According to r2SCAN+rVV10, a (011)-oriented As1 Cs1 Se2 surface in P21/c, monoclinic has a surface energy of 0.3 J m⁻².
At the r2SCAN+U level, Cu2CoO4 (copper cobalt oxide) in Fd-3m, cubic shows a magnetic moment of 0.1 μB per atom.
According to DFT-PBEsol, Bi3 S2 Se2 in C2/m, monoclinic has an enthalpy of formation of -0.3 eV/atom.
According to DD-RSH-CAM with spin-orbit coupling, zinc-blende GeSi in F-43m has an offset of the lowest direct gap above the band gap calculated with DD-RSH-CAM of 1.60 eV.
According to HSE06+D3, SrBi2Se4 (strontium bismuth selenide) in R-3m, rhombohedral has a calculated minimum vertical gap between the valence and conduction bands of 1.07 eV, a calculated Eg (with SOC) of 0.32 eV, a calculated density of 6.98 g/cm3 and a ΔE vs. competing phases of 43 meV per atom.
At the DFT-r2SCAN level, the (01-15) surface of Sr3Pd7B2 (strontium palladium boride) in R-3m, rhombohedral (remark: perhaps lowered by a distortion) shows a surface energy of 1.0 J m⁻².
According to DFT-r2SCAN, YHfN2 (yttrium hafnium nitride) in R-3m, rhombohedral has an enthalpy of formation of -2.0 eV/atom.
According to DFT-PBEsol, a (112)-oriented intermetallic Nb3Cu2 surface in I4/mmm, tetragonal has a surface energy of 2.4 J m⁻².
According to DFT-r2SCAN, intermetallic HfNiAu in Pnma, orthorhombic has a K0 of 175 GPa.
At the DFT-r2SCAN level, Sr5Cd3 in I4/mcm shows a highest magnetic moment on any atom of 0.24 μ_B, a μ0M of 0.00 T, a magnitude of the spin polarization at the Fermi level of 0.00 % and an energy gain of the FM state over the most stable alternative spin configuration of -5 meV per magnetic atom.
According to DFT-r2SCAN, the (211) surface of CoIr3 in Pm-3m has a surface energy of 2.8 J m⁻².
When KSn(SO4)F (P-1) is measured, the volume is 16.49 Å³/atom (diffraction). According to PBE0, KSn(SO4)F in P-1 has a cell volume per atom of 18 Å³/atom.
In the lab, BiCuOTe (P4/nmm) shows an optical gap of 0.4 eV (optical absorption). According to r2SCANh, BiCuOTe in P4/nmm has a calculated band-gap energy of 0.6 eV.
Experiment gives ThSe3 (P21/m) a density of 6.69 g/cm³ (ZrSe3 type, directly measured, not X-ray). At the r2SCAN+rVV10 level, ThSe3 (thorium selenide) in P21/m, monoclinic shows a calculated density of 6.70 g/cm3, a ΔE vs. competing phases of 6 meV per atom and an energy of cohesion of 5.18 eV/atom.
According to r2SCAN+U, 3R-CuCrO2 has a mean linear CTE at 300 K (r2SCAN+U, full QHA) of 5.1 ppm/°C, a degree of cancellation of the positive thermal expansivity contribution by negative-γ phonon modes at T = 300 K (Hubbard-corrected r2SCAN) of 2 %, a minimum directional thermal expansion coefficient at 300 K (r2SCAN+U) of 1.1 ppm/°C and a maximum directional thermal expansion coefficient at 300 K (r2SCAN+U) of 6.9 ppm/°C.
According to DFT-r2SCAN, inverse trirutile Cr2WO6 in P42/mnm has a modulus of rigidity of 114 GPa and an E-modulus of 295 GPa.